{"compound": "X2 phase Y2SiO5", "experiment": "formation enthalpy -2868 kJ/mol (high-temperature drop solution calorimetry)", "method": "r2SCAN meta-GGA", "E_form [eV/atom]": -3.7}
{"compound": "orthorhombic SiS2", "experiment": "formation enthalpy -250.6 kJ/mol (298 K)", "method": "r²SCAN+rVV10", "E_form [eV/atom]": -0.7}